First-principles data

With LDA, we obtain for CdHfN2 (R-3m) (+1.6% biaxial strain in the (0001) plane, other dimensions held) a theoretical band-gap energy of 1.80 eV.
With HSE06, we obtain for Co$_{8}$RhPt (No. 83) a near-Fermi-level density of states (DOS, window half-width ≈ 0.4 eV) of 0.319 states/eV per atom, a degree of spin polarisation around E$_{F}$ of -33.03 % and a maximum atom-resolved spin moment of 2.319 μB.
Calculations on CuPdZnGa (No. 216) with LDA yield a near-Fermi-level density of states (DOS, window half-width ≈ 0.2 eV) of 0.280 states/eV per atom and a Fermi-surface average of v$_{F}$ of 11.58 10⁵ m/s.
With LDA, we obtain for Ca$_{2}$PdO$_{4}$ (No. 65) a CBM effective mass of 1.17 mₑ.
Calculations on TiNiGe (P-6m2) with HSE06 yield a bulk modulus B$_{0}$ of 172 GPa.
Calculations on Li$_{6}$Br$_{2}$ICl$_{3}$ (No. 1) with PBEsol yield a CBM effective mass of 0.44 mₑ.
Calculations on ordered Ga$_{0.5}$Al$_{0.5}$BAsP (No. 6) with PBEsol yield a formation enthalpy of -0.07 eV per atom.
Calculations on Sc$_{3}$InGa$_{2}$N$_{6}$ (No. 47) with HSE06 yield a theoretical direct band gap of 1.659 eV.
Calculations on CSi$_{5}$ (No. 44) with PET-OMAD-S (machine-learned potential) (remark: without LO-TO splitting) yield an ω$_{max}$(Γ) of 737 cm^-1.
With HSE06, we obtain for W4Cu3 (P6/mmm) (remark: doubtful: the k-mesh, or the interpolation on it, may be too coarse) a near-Fermi-level density of states (DOS, window half-width ≈ 0.2 eV) of 0.662 states/eV per atom.
With HSE06+D3, we obtain for SrOCl (No. 12) a theoretical band-gap energy of 4.86 eV.
With SG4, we obtain for ScTaO$_{4}$ (No. 65) a bulk modulus B$_{0}$ of 201 GPa.
Calculations on TiSi$_{3}$C$_{4}$ (No. 115) (at a pressure of 16 GPa) with MS2 yield a theoretical direct band gap of 1.554 eV.
Calculations on ordered Ba$_{0.75}$Sr$_{0.25}$O (No. 221) with r2SCAN (remark: doubtful: the cell and its end members may not have kept one structure) yield a ΔH$_{mix}$ relative to BaO (Fm-3m) and SrO (Fm-3m) of 36.04 meV per atom.
With rev-vdW-DF2, we obtain for ZrRuIrAl (No. 216) a modulus of rigidity (Hill average) of 107.1 GPa, a VRH-averaged elastic modulus E of 275.0 GPa, a c$_{11}$ of 360.3 GPa, a c$_{12}$ of 138.5 GPa, a c$_{44}$ of 104.6 GPa and a Poisson's ratio (Hill) of 0.284.
With LDA, we obtain for SrPdF$_{6}$ (No. 225) (+3% (001) biaxial strain) a volume of 19.9 Å³ per atom.
Calculations on Co$_{3}$Zn (No. 123) with MACE-MPA-0 (machine-learned potential) yield a c$_{44}$ of 122.5 GPa, a Poisson's ratio (Hill) of 0.288, a polycrystalline longitudinal sound velocity of 5.722 km s⁻¹, a shear sound speed (polycrystalline) of 3.124 km s⁻¹ and a θ$_{D}$ from the mean sound velocity of 457.4 K.
Calculations on Ti$_{3}$NbCN$_{3}$ (No. 25) with LAK yield a near-Fermi-level density of states (DOS, window half-width ≈ 0.2 eV) of 0.377 states/eV per atom.
Calculations on MnRuAuAl (No. 216) with PET-OMat-S (machine-learned potential) (remark: doubtful: the cell is unstable against strain in DFT) yield a c$_{11}$ of 146.9 GPa, a c$_{12}$ of 173.8 GPa and a c$_{44}$ of 89.68 GPa.
Calculations on cubic ScN (-1.5% (110) biaxial strain) with r2SCAN yield a volume of 11.1 Å³ per atom. In experiments on unstrained ScN (Fm-3m), the volume is 10.94 Å³/atom (diffraction).
Calculations on CuZn$_{3}$Te$_{4}$ (No. 215) (-1% (110) biaxial strain) with LDA yield a volume of 26.2 Å³ per atom.
With PBEsol, we obtain for Al$_{7}$P$_{5}$As$_{2}$ (No. 160) (remark: without LO-TO splitting) an ω$_{max}$(Γ) of 470 cm^-1.
With PBEsol, we obtain for LaSc$_{3}$N$_{4}$ (No. 215) a theoretical direct band gap of 2.071 eV.
With r2SCAN, we obtain for Ir$_{2}$CuAl$_{6}$ (No. 164) a room-temperature resistivity of 14.3 μΩ cm.
Calculations on Sr3Cu2Mg2P4 (P-3m1) with HSE06 yield a θ$_{D}$ from the mean sound velocity of 408.0 K.
With SevenNet-l3i5 (machine-learned potential), we obtain for YCo$_{2}$SiSb (No. 107) a formation enthalpy of -0.66 eV per atom.
Calculations on TaRhCoZn (No. 119) with HSE06 yield a formation enthalpy of -0.35 eV per atom.
Calculations on SrCuBi (I41md) with PET-OMat-S (machine-learned potential) yield a bulk modulus B$_{0}$ of 39 GPa.
Calculations on KMnSe$_{2}$ (No. 119) (in the unit cell of KMnTe$_{2}$) with r2SCAN (remark: doubtful: it relaxed to a cell whose proportions differ from the given one's by over 8%) yield a min. optical phonon freq. at Γ (imag. as negative) of 30.48 cm^-1.
With WC, we obtain for MgYPdSi$_{2}$ (No. 22) a volume of 17.7 Å³ per atom.
Calculations on MgCu$_{4}$S$_{3}$Te$_{2}$ (No. 160) with LDA yield a volume of 20.3 Å³ per atom.
With r²SCAN+D3(BJ)-ATM, we obtain for Ca4PBiCl2 (P2/m) a volume of 27.7 Å³ per atom.